Computed values

Pd$_2$Co$_3$Pt$_2$Ni (I-4m2, no. 119), biaxially strained by -0.75% in the (100) plane; HSE06 hybrid DFT; spin polarisation near the Fermi level -26.72 %; largest spin moment on one atom 2.540 μB
BaAl$_2$ZrO$_6$ (P4/mmm, no. 123); r2SCAN meta-GGA; volume 10.5 Å³ per atom
KOsBr$_6$ (R-3m, no. 166), at 1 gigapascals; DFT (PBEsol); net magnetic moment 0.36 μB per atom
Hf$_2$TaS$_5$Te (P3m1, no. 156); rVV10; bulk modulus 38 GPa
Fe$_2$Mo (P6$_3$/mmc, no. 194); DFT-LDA (remark: doubtful: the average over energy may be far from the value at the Fermi level itself, and can even change the other way); density of states within about 0.4 eV of the Fermi level 1.271 states/eV per atom
CaPdSi$_2$Ge (I4mm, no. 107), keeping the CaPdGa$_2$Ge lattice; DFT (PBEsol); density of states within about 0.2 eV of the Fermi level 0.219 states/eV per atom
InBPSb (P3m1, no. 156), -1.2% [1-100] uniaxial strain; MACE-MPA-0 (machine-learned potential); volume 22.3 Å³ per atom
Na$_3$ReH$_6$ (Fm-3m, no. 225); PBEsol+SOC; net magnetic moment 0.19 μB per atom
ordered AlP$_{0.75}$As$_{0.25}$ (R3m, no. 160), keeping the Ga$_4$P$_3$As lattice; DFT (PBEsol); mean electron effective mass 0.31 electron masses
Pd2Fe3Co2 (Imm2); HSE06 hybrid DFT; density of states within about 0.2 eV of the Fermi level 0.331 states/eV per atom; spin polarisation near the Fermi level -37.58 %; largest spin moment on one atom 3.409 μB
Ga3N2P (R32); rVV10; volume 20.0 Å³ per atom
Hf$_3$V$_2$C$_3$N$_2$ (I4/mmm, no. 139), keeping the Hf$_3$Nb$_2$C$_3$N$_2$ lattice; DFT (PBEsol); elastic constant C33 353.0 GPa; elastic constant C44 137.4 GPa; Poisson's ratio (Hill average) 0.195; longitudinal speed of sound in a polycrystal 6.257 km/s; transverse speed of sound in a polycrystal 3.850 km/s; elastic Debye temperature 561.3 K
Ti$_4$CO$_2$N (P4/mmm, no. 123); PBEsol+DMFT; largest lasting moment of a d shell in the paramagnet 0.272 μB; largest instantaneous moment of a d shell 1.552 μB; mass enhancement of the quasiparticles 1.294
D022 VPd$_3$ (I4/mmm, no. 139); PET-OMat-S (machine-learned potential); formation energy -0.26 eV per atom
LiFeHfZrO$_6$ (R3, no. 146); r²SCAN+rVV10; net magnetic moment 0.50 μB per atom
CeSF (P4/nmm, no. 129); LDA (VWN); calculated band gap 0.00 eV [experimental value: optical gap = 2.08 eV (at an unstated temperature, by optical spectroscopy)]
rock salt RbF (Fm-3m, no. 225), uniaxially strained by +2% along [001], zero transverse strain; DFT (PBEsol); mean electron effective mass 0.47 electron masses
LaYAl2O6 (P-3m1); r2SCAN meta-GGA; hole mass (harmonic mean over directions) 1.773 m_e; median energy of the optical transitions 10.56 eV
Cs$_2$PtF$_6$ (P-3m1, no. 164); DFT (PBEsol); mean electron effective mass 3.36 electron masses
Hf$_3$VSe$_7$Te (P3m1, no. 156); optB88-vdW; density of states within about 0.4 eV of the Fermi level 0.298 states/eV per atom; spin polarisation near the Fermi level 56.24 %; largest spin moment on one atom 1.478 μB
Zr$_6$FeBi$_2$ (P-62m, no. 189); HSE06 hybrid DFT; density of states within about 0.2 eV of the Fermi level 0.510 states/eV per atom
PuRh2 (Fd-3m); DFT (PBEsol); lowest optical phonon at the zone centre (negative if imaginary) 56.57 cm⁻¹
RhPdNi$_2$Sn$_2$ (P4mm, no. 99); BEEF-vdW; volume 16.3 Å³ per atom
MgLi$_2$GeS$_4$ (I-42m, no. 121); r²SCAN-L; volume 20.3 Å³ per atom